Cu2MnSb [P4/mmm]; r²SCAN; net magnetic moment μ 0.00 Bohr magnetons per atom
TlZnInF6 [Imma]; r²SCAN; V/N 17.3 Å³ per atom
La3Mg7Rh4 [C2/m]; r²SCAN; La 5d electron count per atom (filled states) 2.5; centre of gravity of the occupied La 5d states with respect to the Fermi energy -2.19 eV; La 4f electron count per atom (filled states) 0.2; centre of gravity of the occupied La 4f states with respect to the Fermi energy -1.62 eV; Rh 4d electron count per atom (filled states) 8.7; centre of gravity of the occupied Rh 4d states with respect to the Fermi energy -2.22 eV
LiBa2NpO6 [C2/m]; r2SCAN shifted to the HSE06 gap; direct absorption edge (α = 1 μm⁻¹) 3.79 eV; theoretical E_onset − Eg 0.82 eV; direct absorption edge (α = 10 μm⁻¹) 4.11 eV; direct absorption coefficient at 589 nm 0.00 per μm; ideal PCE at 0.5 μm absorber thickness (direct transitions only) 1.4 %
CaAu2Zn2Ga [P-3m1]; r²SCAN; perceptual lightness L* 88; a* (CIELAB colour) -2; b* coordinate in CIELAB colour space -1; CIELAB chroma 2
LaPdIn5 [P4/mmm]; r²SCAN; ε1 at 633 nm -15; imaginary relative permittivity (2nk) at 633 nm 24
Sr2PtSn2 [C2/m]; r²SCAN; N_4d(EF) of Sr in states/(eV·Sr atom) 0.35; N_5d(EF) of Pt in states/(eV·Pt atom) 0.30; N_5s(EF) of Sn in states/(eV·Sn atom) 0.029; N_5p(EF) of Sn in states/(eV·Sn atom) 0.50
RbLa(CO3)2 [C2/c]; r²SCAN; effective electron mass at 10° to the a* axis 1.6 mₑ; electron m* (∥ b) 2.3 mₑ; electron mass 10° off the c-axis 12 mₑ
CoCrO4 [Cmcm]; GW (G0W0@r2SCAN); theoretical smallest direct gap 1.90 eV; theoretical band gap including spin-orbit coupling 1.87 eV; QP renormalization factor Z_VBM 0.61; quasi-particle pole strength at the conduction band bottom 0.64
Y4AuAl3 [P4/mmm]; r²SCAN; C_abs/V of a small sphere in water (400–700 nm) 15 μm²/μm³; C_abs/V of a small sphere in water (700–1350 nm) 4.3 μm²/μm³
Ni3ZnGa2 [P4/mmm]; r²SCAN; C_abs/V of a small sphere in water (400–700 nm) 25 μm²/μm³; C_abs/V of a small sphere in water (700–1350 nm) 7.6 μm²/μm³
UBi [R-3m]; r2SCAN+rVV10; V/N 33.0 Å³ per atom; vs experimental value: UBi (Fm-3m): volume 32.22 Å³/atom (diffraction)
LaCu4Ga8 [I4/mmm]; r²SCAN; hyperbolic bandwidth 0.00 eV; average imaginary part of the interband relative permittivity (800–2500 nm) 64
BaMgTiF7 [P21/c]; r2SCAN+U; electron mass 15° off the c-axis 46 mₑ
La3Ni3Ge2 [Cmcm]; r²SCAN; interband ε2 at 3 eV 12; interband ε2 at 5 eV 7.7
Sc5Al2Sn [I4/mcm]; r²SCAN; net magnetic moment μ 0.00 Bohr magnetons per atom